Computed values

formula & space group & case & theory & remark & result & observed \\
\hline
GeSi$_{5}$C$_{5}$Sn & R3 & +2% biaxial strain in the (0001) plane, other dimensions held & GGA-PBE & without LO-TO splitting & highest optical phonon frequency at Γ 725 cm⁻¹ & - \\
ScInO3 & R32 & +2% biaxial strain in the (0001) plane, other dimensions held & GGA-PBE & - & E$_{strained}$ − E$_{unstrained}$ 11.87 meV atom⁻¹; mean in-plane stress (negative in compression) 7.535 GPa & - \\
AgCrO2 & P2/m & - & rSCAN & - & magnetic moment per atom 0.00 Bohr magnetons per atom & - \\
Cd2As2O7 & Fd-3m & - & MACE-MPA-0 (machine-learned potential) & without LO-TO splitting & highest optical phonon frequency at Γ 683 cm⁻¹ & - \\
KF & Fm$\bar{3}$m & +3.6% biaxial strain in the (111) plane & PBEsol+D3(BJ) & - & volume 18.4 Å³ per atom & unstrained KF (Fm-3m): volume 19.11 Å³/atom (diffraction) \\
ordered NaTa$_{0.5}$Nb$_{0.5}$O$_{3}$ & R3 & -0.5% uniaxial strain along [0001] & GGA-PBE & - & lattice parameter a 5.551 angstrom; c 13.76 angstrom; crystallographic density D$_{x}$ 5.644 g/cm³; mean nearest-neighbour (NN) spacing 2.028 angstrom; smallest first-neighbour distance of oxygen 1.919 angstrom; maximum first-shell O–neighbour separation r$_{max}$ 2.087 angstrom & - \\
CrAlBr6 & - & sheet, on the lattice of CrFeBr6 & LDA & - & magnetic moment per atom 0.38 Bohr magnetons per atom & - \\
YAlN$_{2}$ & C2 & - & RPBE & - & theoretical bandgap 2.02 eV & - \\
ZrS3 & P21/m & +1% biaxial strain in the (001) plane & HSE06@PBE & - & theoretical bandgap 2.23 eV & unstrained ZrS3 (P21/m): band gap 2.0 eV (roughly, at an unstated temperature) \\
PdPtSi$_{2}$ & P2$_{1}$/m & -1% uniaxial strain along [010] & GGA-PBEsol & - & E$_{strained}$ − E$_{unstrained}$ 0.617 meV atom⁻¹; uniaxial stress (+ tensile, − compressive) -1.107 GPa & - \\
NaAlZr$_{2}$O$_{6}$ & P4/mmm & - & GGA-PBEsol & doubtful & density of states within about 0.2 eV of the Fermi energy 0.081 states/eV per atom & - \\
orthorhombic perovskite BaTiO$_{3}$ & - & +1.2% biaxial strain in the (100) plane & rigid-ion Morse (force field) & doubtful; without LO-TO splitting & highest optical phonon frequency at Γ 644 cm⁻¹ & unstrained BaTiO3 (Amm2): highest zone-centre phonon 532 cm⁻¹ (Raman scattering) \\
RbPbCl$_{3}$ & Pm$\bar{3}$m & at 2 GPa & LDA & without LO-TO splitting & highest optical phonon frequency at Γ 209 cm⁻¹ & - \\
rutile MoO2 & P42/mnm & - & GGA-PBE & - & elastic constant C$_{13}$ 176.4 GPa; elastic constant C$_{33}$ 454.9 GPa; elastic constant C$_{44}$ 98.01 GPa; Voigt-Reuss-Hill Poisson ratio ν$_{VRH}$ 0.322 & - \\
LiFeHf$_{2}$O$_{6}$ & Amm2 & - & r²SCAN & not the ground state; doubtful & directionally averaged hole effective mass (harmonic mean) 1.891 mₑ & - \\
ZrO2 & P42/nmc & - & rigid-ion Morse (force field) & doubtful & volume 11.0 Å³ per atom & volume 11.13 Å³/atom (diffraction) \\
ZnBeSeTe & P3m1 & - & r²SCAN & - & bulk modulus K 62 GPa & - \\
TiWO$_{5}$ & Pmn2$_{1}$ & +4.5% shear strain between [010] and [001] & GGA-PBE & - & E$_{strained}$ − E$_{unstrained}$ 4.623 meV atom⁻¹; shear stress component 2.415 GPa & - \\
KNbO3 & Pm-3m & +2.25% biaxial strain in the (001) plane & PET-OMAD-S (machine-learned potential) & - & wavenumber of the lowest-lying optical phonon at the Brillouin zone centre (negative if imaginary) -280.2 cm⁻¹ & - \\
InAlN2 & I-42d & - & GGA-PBE & - & lattice parameter a 4.745 angstrom; c 9.276 angstrom; crystallographic density D$_{x}$ 5.401 g/cm³; mean nearest-neighbour (NN) spacing 1.980 angstrom & - \\
L12 NbIr$_{3}$ & - & on the lattice of ZrIr3 & GGA-PBE & - & density of states within about 0.2 eV of the Fermi energy 0.424 states/eV per atom; Fermi velocity averaged over the Fermi surface 5.651 10⁵ m/s; G$_{VRH}$ 178.7 GPa; aggregate Young's modulus Y (VRH) 434.7 GPa; elastic constant C$_{11}$ 442.2 GPa; elastic constant C$_{12}$ 162.5 GPa & - \\
Mn6AgNi & P4/mmm & - & MACE-MPA-0 (machine-learned potential) & - & elastic constant C$_{44}$ 96.13 GPa; Voigt-Reuss-Hill Poisson ratio ν$_{VRH}$ 0.225; polycrystalline longitudinal sound velocity 4.619 km/s; S-wave velocity of the polycrystalline material 2.753 km/s; elastic Debye temperature θ$_{D}$ 384.7 K & - \\
TiCoNiSi$_{3}$ & R3m & - & PET-OMat-S (machine-learned potential) & - & volume 13.8 Å³ per atom & - \\
ordered Mo$_{0.25}$W$_{0.75}$Se$_{2}$ & - & two-dimensional structure & GGA-PBEsol & doubtful & average electron effective mass 0.84 mₑ & - \\
BaSrTi2O6 & P4/mmm & P4/mmm order with 33% unlike pairs & GGA-PBEsol & doubtful: the cells may differ in a second way, such as a distortion that only some of them made, so their differences needn't come from the stated change & relative energy E$_{rel}$ (reference: I4mm ordering) -5.566 meV atom⁻¹ & - \\
ordered FeGe$_{0.25}$Si$_{0.75}$ & R3 & +2% biaxial strain in the (0001) plane & GGA-PBEsol & - & volume 11.5 Å³ per atom & - \\
rock-salt SmO & - & at 3 GPa & GGA-PBE & - & lattice parameter a 4.990 angstrom; crystallographic density D$_{x}$ 8.894 g/cm³; mean nearest-neighbour (NN) spacing 2.495 angstrom; smallest first-neighbour distance of samarium 2.495 angstrom; maximum first-shell Sm–neighbour separation r$_{max}$ 2.495 angstrom; (V − V$_{0}$)/V$_{0}$ -2.715 % & SmO (rock salt, Fm-3m): a = 4.943 Å (phase prepared at high pressure) \\
RhIr$_{3}$O$_{8}$ & Cmmm & - & LDA & without LO-TO splitting & highest optical phonon frequency at Γ 792 cm⁻¹ & - \\
minrecordite (CaZnC$_{2}$O$_{6}$) & - & - & HSE06@PBE & - & theoretical bandgap 6.19 eV & - \\
CaLa$_{2}$FeO$_{6}$ & R$\bar{3}$ & +1% uniaxial strain along [0001], other dimensions held & PET-OMat-S (machine-learned potential) & - & E$_{strained}$ − E$_{unstrained}$ 0.648 meV atom⁻¹; uniaxial stress (+ tensile, − compressive) 1.482 GPa & - \\
AlN & - & +2.4% biaxial strain in the (11-20) plane & PET-OMat-S (machine-learned potential) & - & E$_{strained}$ − E$_{unstrained}$ 15.01 meV atom⁻¹; mean in-plane stress (negative in compression) 9.333 GPa & - \\
Na$_{2}$SnAs$_{2}$ & Ibam & - & PET-MAD-S 1.6 (machine-learned potential) & - & wavenumber of the lowest-lying optical phonon at the Brillouin zone centre (negative if imaginary) -33.70 cm⁻¹ & - \\